Computed values

[rev-vdW-DF2] PbO-type ferrous telluride, 2D slab, 3L: electron work function = 4.53 eV [lab value: FeTe (P4/nmm): work function 4.43 eV (film, 10 layers, (001) face, UPS)]
[r2SCAN+rVV10] RhPd2, (0001) film, about 14 Å thick ({111} on the underlying cubic axes): electron work function = 5.13 eV
[BLYP] (110)-oriented FePtNi₂ surface [Imma, orthorhombic], 4.2 Å slab: electron work function = 4.71 eV
[GGA-PBEsol] (112̄0)-oriented MnNiTe₂ surface [R3̄m, rhombohedral], 3.8 Å slab (remark: doubtful): electron work function = 4.67 eV
[rev-vdW-DF2] CuSnO₂ [P4mm, tetragonal], 2D slab, 3L (remark: doubtful): electron work function = 5.38 eV
[GGA-PBEsol] strontium digermanide, (112̄0)-oriented film, film thickness ~8 Å: electron work function = 3.63 eV
[DFT-LDA] Sn₂Ge₂H, 2D slab, chlorine replacing the outermost hydrogen: electron work function = 6.18 eV
[PBE+D3(BJ)] AuBiAsCl [R3m], sheet, 4 layers (remark: doubtful): electron work function = 4.95 eV
[GGA-PBE] (100)-oriented D022 titanium trialuminide surface [I4/mmm, tetragonal], 11.5 Å slab: electron work function = 4.34 eV
[PBE+D3(BJ)] CdO [Fm-3m], (001) surface, 7.2 Å film: electron work function = 5.06 eV
[GGA-PBEsol] Ge₂SbAlSe₅ [P3m1, trigonal], 2D slab, 2L (remark: doubtful): electron work function = 3.88 eV
[DFT-LDA] (010)-oriented TiGeSi surface [C2/c, monoclinic], 8.4 Å slab: electron work function = 4.72 eV